DFT results

orthorhombic GaCo2Y2 (Immm) was studied in GGA-PBEsol (remark: without LO-TO splitting), where its top zone-centre optical mode equals 205 cm-1. hexagonal WZrSi (P-62m) was studied in MACE-MPA-0 (machine-learned potential), where its volume per atom equals 16.7 Å3/atom. Within HSE12s, orthorhombic Ga5PAs2Sb2 (Imm2) (remark: without LO-TO splitting) is found to have a top zone-centre optical mode of 345 cm-1. cubic GaAsO4 (F-43m) was studied in PET-OMAD-S (machine-learned potential), where its volume per atom equals 21.9 Å3/atom. Experimentally, GaAsO4 (P3121) has a volume of 13.63 Å³/atom (293 K, diffraction).